Simulation summary

compound & space group & system & measured & method & volume [Å³ per atom] \\
\hline
ordered GaP0.4As0.6 & I-4m2, no. 119 & - & - & PET-OMat-S (machine-learned potential) & 23 \\
Cu3AsS4 & P-43m, no. 215 & -2% uniaxial strain along [110] & unstrained Cu3AsS4 (Pmn21): volume 18.46 Å³/atom (diffraction) & PET-OMat-S (machine-learned potential) & 19 \\
Mg4BeSSe4 & R3m, no. 160 & - & - & PET-OMat-S (machine-learned potential) & 24 \\
RuSrP & P4/nmm, no. 129 & - & - & SevenNet-0 (machine-learned potential) & 25 \\